{"compound": "CdMgTe₂", "space_group": "R3m, no. 160", "method": "PBEsol", "remark": "without LO-TO splitting", "highest Γ-point phonon frequency [cm^-1]": 248}
{"compound": "FeMnAs", "space_group": "P-62m, no. 189", "expt.": "FeMnAs (Cu2Sb type, P4/nmm): ordered moment = 3.6 μB (for Mn, M(II) site, mainly Mn)", "method": "PBE", "largest local magnetic moment (spin contribution) [μB]": 2.999}
{"compound": "ZrGeSi2O8", "space_group": "P3m1", "method": "MACE-MPA-0 (machine-learned potential)", "frequency of the lowest Γ-point optical mode (negative values denote imaginary frequencies) [cm^-1]": -126.5}
{"compound": "MgAg2", "space_group": "Immm", "method": "PBE", "density of states N(E) averaged over approximately E_F ± 0.4 eV [states/eV per atom]": 0.303}
{"compound": "InSr", "space_group": "Pm-3m, no. 221", "method": "r2SCAN", "remark": "doubtful", "average volume per atom [Å³/atom]": 33.5}
{"compound": "GeSi₃", "space_group": "C2/m, no. 12", "system": "at 1 GPa", "method": "HSE06@PBE", "calculated band gap [eV]": 1.05}
{"compound": "Sn₃NiAu₂", "space_group": "R-3c, no. 167", "method": "LDA", "remark": "doubtful: it includes the strain energy of another functional's geometry", "enthalpy of formation [eV/atom]": -0.22}
{"compound": "ZnIn2S4", "system": "sheet, -3% uniaxial strain along a shortest lattice vector", "method": "LDA", "E_strained − E_unstrained [meV atom⁻¹]": 5.049, "σ_2D (uniaxial, tensile positive) [N/m]": -3.039}
{"compound": "Sn₇Co₂La₃", "space_group": "Cmmm, no. 65", "expt.": "a = 4.59, b = 27.6, c = 4.6 Å (diffraction, on the paper's own axes)", "method": "PBE", "lattice constant a [Å]": 4.638, "length of lattice vector b [Å]": 27.79, "lattice constant c [Å]": 4.644}
{"compound": "Nb₂Si₃C₅", "space_group": "R3m, no. 160", "system": "uniaxially strained by +2% along [0001]", "method": "PBEsol", "lattice constant a [Å]": 3.158, "lattice constant c [Å]": 41.42, "calculated density [g/cm^3]": 4.596, "mean nearest-neighbour distance [Å]": 1.945, "distance from carbon to the closest atom in its first coordination shell [Å]": 1.893, "longest C bond length in the first coordination shell [Å]": 2.185}
{"compound": "Nb₂HfSnS₈", "space_group": "P3m1, no. 156", "method": "PBE+D3(BJ)", "enthalpy of formation [eV/atom]": -1.09}
{"compound": "GeHfN₂", "space_group": "R-3m, no. 166", "method": "PBE", "remark": "without LO-TO splitting", "highest Γ-point phonon frequency [cm^-1]": 551}
{"compound": "GeSb₂Se₄", "system": "nanosheet, ε_biax = -0.8% in plane", "method": "rev-vdW-DF2", "remark": "doubtful", "IP [eV]": 5.00}
{"compound": "BiCsF₄", "space_group": "R-3m, no. 166", "method": "mBJ", "directional harmonic mean hole mass ⟨1/m_h*⟩⁻¹ [mₑ]": 2.250}
{"compound": "Sn₃SSe₅", "system": "nanosheet", "method": "PBE", "conduction-band effective mass [mₑ]": 0.34}
{"compound": "InTi", "space_group": "P4/mmm, no. 123", "method": "MS2", "frequency of the lowest Γ-point optical mode (negative values denote imaginary frequencies) [cm^-1]": 116.4}
{"compound": "4H-SiC", "space_group": "P63mc", "expt.": "band gap = 3.26 eV (4H, indirect)", "method": "RPBE", "calculated band gap [eV]": 2.24}
{"compound": "NbTaN₂", "space_group": "C2, no. 5", "system": "under biaxial strain of +0.5% in the (010) plane", "method": "r²SCAN+rVV10", "density of states N(E) averaged over approximately E_F ± 0.4 eV [states/eV per atom]": 0.117}
{"compound": "Al₃P₂As", "space_group": "Imm2, no. 44", "method": "LDA", "total (electronic + ionic) dielectric constant": 10.8}
{"compound": "MoTiBa₂O₆", "space_group": "P4/mmm, no. 123", "method": "PBEsol", "density of states N(E) averaged over approximately E_F ± 0.2 eV [states/eV per atom]": 0.269}
{"compound": "Sc₂Ge₃Te₆", "space_group": "R3m, no. 160", "system": "under biaxial strain of +2% in the (0001) plane", "method": "rev-vdW-DF2", "average volume per atom [Å³/atom]": 29.0}
{"compound": "SnGeO4", "space_group": "Cmmm", "method": "PBE", "lattice constant a [Å]": 6.526, "length of lattice vector b [Å]": 6.642, "lattice constant c [Å]": 3.082, "calculated density [g/cm^3]": 6.347, "mean nearest-neighbour distance [Å]": 1.951}
{"compound": "VTlSrO₄", "space_group": "P2₁2₁2₁, no. 19", "expt.": "a = 5.846, b = 7.572, c = 10.012 Å (diffraction, on the paper's own axes)", "method": "PBE+U", "lattice constant a [Å]": 5.976, "length of lattice vector b [Å]": 7.666, "lattice constant c [Å]": 10.17}
{"compound": "BAlAsN", "space_group": "P3m1", "method": "PET-OMat-S (machine-learned potential)", "remark": "without LO-TO splitting", "highest Γ-point phonon frequency [cm^-1]": 812}
{"compound": "CrScO₃", "space_group": "R3c, no. 161", "system": "opposite spins on successive (10-10) layers", "method": "PBE", "average volume per atom [Å³/atom]": 10.7}
{"compound": "GeTi₂O₆", "space_group": "C2, no. 5", "method": "PBE", "frequency of the lowest Γ-point optical mode (negative values denote imaginary frequencies) [cm^-1]": 75.08, "average ε_∞": 3.342, "orientationally averaged refractive index in the long-wavelength limit": 1.828}
{"compound": "TiBa₂OF₆", "space_group": "Cc, no. 9", "method": "PBEsol", "remark": "doubtful", "directional harmonic mean hole mass ⟨1/m_h*⟩⁻¹ [mₑ]": 1.502}
{"compound": "NiCoSi₂", "space_group": "P2₁, no. 4", "method": "PBEsol", "density of states N(E) averaged over approximately E_F ± 0.2 eV [states/eV per atom]": 0.418}
{"compound": "Li₂KBN₂", "space_group": "I4/mmm, no. 139", "method": "LDA", "average volume per atom [Å³/atom]": 11.0}
{"compound": "AlGaPSb", "space_group": "P3m1, no. 156", "system": "under +1.12% shear between [1-100] and [0001]", "method": "PBEsol", "frequency of the lowest Γ-point optical mode (negative values denote imaginary frequencies) [cm^-1]": 47.81}
{"compound": "Fe₂TaW", "space_group": "Fm-3m, no. 225", "method": "PBEsol", "density of states N(E) averaged over approximately E_F ± 0.2 eV [states/eV per atom]": 0.883, "mean carrier speed at the Fermi energy [10⁵ m/s]": 3.088, "DOS spin polarization near E_F [%]": 58.35, "G_H [GPa]": 60.20, "modulus of elasticity (Hill average) [GPa]": 167.7, "stiffness matrix element C11 [GPa]": 318.4}
{"compound": "GaFe₂Mg₂Ca", "space_group": "P2₁/m, no. 11", "method": "PBE", "magnetic moment per atom [μB per atom]": 0.00}